DFT (PBEsol) predicts that Sn₂Pb₃Si₃ (tin lead silicide) in Amm2, orthorhombic (ε_biax = +1.5% in the (001) plane) has a V/N of 31 Å^3/atom.
Experiment gives SiO2 (P3221) a volume of 13.03 Å³/atom (diffraction). BLYP gives silicon dioxide in P6₃22, hexagonal a V/N of 16 Å^3/atom.